Simulation summary

* LiLu2NbO6 (space group P21/c), +0.8% biaxial strain in the (010) plane: GGA-PBEsol strain energy E$_{s}$ 0.732 meV/atom, half-trace of the in-plane stress tensor (compression negative) 1.262 GPa
* CsCoC4O4 (space group I-4), -1.5% biaxial strain in the (001) plane, other dimensions held: GGA-PBEsol calculated band gap 3.80 eV
* Au$_{7}$Ge (space group Fm$\bar{3}$m, #225): PET-OMat-S (machine-learned potential) V/N 18.1 Å3/atom
* Ti4CoNi3Ge4 (space group I-42m): r²SCAN mass density 7.145 g/cm^3, ⟨d$_{NN}$⟩ 2.480 Å, lattice parameter a 5.173 Å, lattice constant c 12.45 Å, avg. NN distance at the Ti site (9 neighbors) 2.670 Å
* CH$_{4}$N$_{2}$O (space group Pnma, #62), under 4 GPa: HSE06+D3 (remark: doubtful: two programs disagree under rVV10) calculated band gap 6.67 eV
* 36H-SiC (space group P3m1), +1.5% uniaxial strain along [0001]: GGA-PBEsol V/N 10.5 Å3/atom; vs experiment: unstrained SiC (P3m1): volume = 10.33 Å³/atom (diffraction)
* AlMn$_{3}$Ta$_{2}$ (space group Cmmm, #65), (001)-plane biaxial strain: +1.2%: r²SCAN net spin moment 0.31 μB per atom
* GaYCl$_{6}$ (space group Fm$\bar{3}$m, #225): GGA-PBEsol V/N 30.4 Å3/atom
* ScSiSe$_{3}$ (space group R$\bar{3}$, #148), (0001)-plane biaxial strain: +1.5%: HSE06+D3 V/N 25.4 Å3/atom
* BaTeSe$_{2}$ (space group P4mm, #99): GGA-PBEsol (remark: doubtful: the k-mesh, or the interpolation on it, may be too coarse) mean density of states in a window of roughly ±0.2 eV centred on E$_{F}$ 0.025 states/eV per atom
* PdNb2S6 (space group C2/m), +2% uniaxial strain along [010]: r2SCAN+D3(BJ) mean density of states in a window of roughly ±0.2 eV centred on E$_{F}$ 0.103 states/eV per atom, strain energy E$_{s}$ 4.031 meV/atom, axial stress under uniaxial loading (tensile positive) 3.501 GPa
* Fe$_{4}$ULiP$_{4}$ (space group Cmmm, #65): HSE (remark: doubtful: it includes the strain energy of another functional's geometry) formation enthalpy -0.29 eV atom⁻¹
* InVHf$_{2}$ (space group P4/mmm, #123): GGA-PBEsol V/N 19.1 Å3/atom
* Cu$_{2}$NiBa (space group R3m, #160), (0001)-plane biaxial strain: +2%: LAK mean density of states in a window of roughly ±0.2 eV centred on E$_{F}$ 0.547 states/eV per atom, average Fermi velocity 5.196 10⁵ m/s
* HgPb$_{3}$S$_{4}$ (space group P4/mmm, #123): r2SCAN+rVV10 mean density of states in a window of roughly ±0.2 eV centred on E$_{F}$ 0.062 states/eV per atom
* NiIrSr (space group Imma, #74), -1.6% axial strain in the [100] direction: HSE12s+SOC mean density of states in a window of roughly ±0.2 eV centred on E$_{F}$ 0.457 states/eV per atom